DFT results

Formula; Symmetry; Case; Method; Result; measured
triclinic Nb₁₂Li₁₁O₃₆; P1; -; r²SCAN; "depth of absorption at 30.4 nm by TDDFT 12.1 nm; depth of absorption at 58.4 nm by TDDFT 8.5 nm; reflectance at 30.4 nm by TDDFT 1.22 %; reflectance at 58.4 nm by TDDFT 7.6 %"; -
orthorhombic CdHgAsBr; Pmma; -; r2SCAN+rVV10; computed band gap 1.53 eV; -
orthorhombic TaGaO₄; Pnc2; -; r²SCAN; "shear modulus 85 GPa; Young's modulus 226 GPa"; -
Ca2Cu9Au; Pmmm; -; GGA-PBEsol; "phonon-limited resistivity at 300 K along the best direction 4.71 μΩ cm; ratio of the highest to the lowest resistivity by direction 1.67; phonon-limited resistivity at 77 K by Ziman's formula 1.09 μΩ cm; rise of the phonon-limited resistivity with temperature at 300 K 0.357 % per K; Drude lifetime of the electrons at 300 K 20.2 fs; plasma energy in PBEsol 6.16 eV"; -
BiMnO3; Cc; -; r2SCAN+U; "density 8.34 g/cm³; states at Fermi level 0.08 per eV per atom"; BiMnO3 (perovskite): density = 8.43 g/cm³ (from unit-cell volume)
orthorhombic Al₂SiO₅; Pnnm; -; r²SCAN; volume 10.7 Å³/atom; volume = 10.69 Å³/atom (diffraction)
C15 Ni₂Y; -; -; r²SCAN; "shear modulus 51 GPa; Young's modulus 135 GPa"; -
tetragonal W₂LaKO₈; I-4; -; r²SCAN; "shear modulus 33 GPa; Young's modulus 86 GPa"; -
monoclinic VNbTe₂Cl₆O₂F₈; Cm; -; HSE; computed band gap with spin-orbit coupling 4.13 eV; -
monoclinic Mn₄CuNaTe₆; Cm; wavelength: 633, thickness: 10; r²SCAN; "yellowness b* -8; chroma C* 10; share of sunlight that a flat surface absorbs 75 %; transmittance of daylight through a film 10 nm thick 79 %; width of the hyperbolic range of photon energy 0.00 eV; contrast of the reflectance between polarisations at 633 nm 2 points"; -
hexagonal Os₄Tc₄CN; P-6m2; -; GGA-PBEsol; "density 16.10 g/cm³; energy above competing phases 10 meV/atom; states at Fermi level 0.46 per eV per atom"; -
hexagonal TiPbO₃; P6₃mc; -; r²SCAN; volume 15.6 Å³/atom; TiPbO3 (P4mm): volume = 12.67 Å³/atom (158 K, diffraction)
trigonal TiPt₂O₆; P-31m; -; r2SCAN, at 300 K with vibrations; volume at 300 K with vibrations by r2SCAN 10.64 Å³ per atom; -
hexagonal W₃NaTe₃; P6₃/m; -; r2SCAN+rVV10; "spin polarisation of the current, negative for the minority spin 0.00 %; root-mean-square Fermi velocity 4.02 10⁵ m/s; lowest plasma frequency of any direction 0.20 eV; resistivity times mean free path 105.2 10⁻¹⁶ Ω m²; resistivity times mean free path, along the best axis 36.6 10⁻¹⁶ Ω m²; plasma frequency along a 0.20 eV"; -
tetragonal IrLaB; P4₂/mmc; -; r²SCAN; "density 9.19 g/cm³; energy above competing phases 394 meV/atom; cohesive energy 6.13 eV/atom; states at Fermi level 0.74 per eV per atom"; -
Lu4Sb3Se; Cmmm; (201) surface; r²SCAN; work function 3.49 eV; -
tetragonal IrNb₆Si; P-4m2; spin-orbit: if heavy; Eliashberg theory (on r2SCAN's linear response, with PBEsol's spin-orbit correction); "coherence length without defects in r2SCAN, with any correction for spin-orbit coupling 35 nm; spread of the superconducting gap over the Fermi surface in r2SCAN, with any correction for spin-orbit coupling 34 %; product of λ and the phonons' mean square energy in r2SCAN, with any correction for spin-orbit coupling 313 meV²"; -
tetragonal HgBiBaKO₆; I-4m2; -; r²SCAN; "density 7.34 g/cm³; cohesive energy 3.47 eV/atom"; -
CsGe2Br5; P1; (11-1) surface; r2SCAN+rVV10; surface energy 0.18 J/m2; -
orthorhombic V₂O₅; Pnma; -; r2SCAN+rVV10; lattice thermal conductivity in its best direction at 300 K by the Boltzmann equation in r2SCAN 7.51 W/(m K); -
hexagonal MgPo; P6₃/mmc; (10-11) facet; r2SCAN+rVV10; surface energy 0.50 J/m2; -
rhombohedral ErSrS₂; R-3m; -; r²SCAN; "product of λ and the phonons' mean square energy in r2SCAN 135 meV²; logarithmic mean energy of the phonons that couple in r2SCAN 16.3 meV"; -
tetragonal GeSiO₄; I-4; -; r2SCAN, for one domain at 0 K; size of the longitudinal piezoelectric coefficient d along c 0.0 pC/N; -
GaAlSb2; R3m; temperature: 300; Boltzmann equation in r2SCAN+rVV10; "mean lattice thermal conductivity in r2SCAN with dispersion forces at 300 K 40.1 W/(m K); lattice thermal conductivity in its worst direction at 300 K by the Boltzmann equation in r2SCAN 38.04 W/(m K); ratio of the best direction's lattice thermal conductivity to the worst's at 300 K by the Boltzmann equation in r2SCAN 1.08; mean width of the phonons, as a share of their frequency, at 300 K by the Boltzmann equation in r2SCAN 0.39 %; share of the lattice thermal conductivity that is tunnelling between modes at 300 K by the Boltzmann equation in r2SCAN 0.13 %"; -
tetragonal Bi₂Dy₂Nd₂O₈BrCl; P4mm; -; r²SCAN; bulk modulus 57 GPa; -
tetragonal TiHgCu₂Se₄; P-42m; -; r²SCAN; "shear modulus 19 GPa; Young's modulus 47 GPa"; -
tetragonal Co₂Fe₄Ta₅Sr₂Sb₅S₂; I-4m2; -; r²SCAN; volume 18.4 Å³/atom; -
orthorhombic HfSr₂Te₄; Pbam; -; r2SCAN+rVV10; "density 5.92 g/cm³; energy above competing phases 86 meV/atom; cohesive energy 4.44 eV/atom"; -
orthorhombic InErO₃; Ibca; -; r²SCAN; volume 13.7 Å³/atom; -
tetragonal SiS₂; P4₂/nmc; -; r2SCAN+rVV10; "shear modulus 23 GPa; Young's modulus 56 GPa"; -
sillenite-type Bi₁₂GeO₂₀; -; wavelength: 248, thickness: 2000, diameter: 50, bias: 3, gap: HSE06, bands: semilocal; a photodiode's simulation (drift-diffusion, with HSE06's gap and AMSET on r2SCAN's bands); "photodiode bandwidth 0.86 GHz; quantum efficiency at 248 nm 100 %; bandwidth-efficiency product 0.86 GHz; saturation current density 155.8 A/cm²"; -
orthorhombic BiSbS₃; Pnma; (100) facet; r2SCAN+rVV10; ionization energy 5.81 eV; -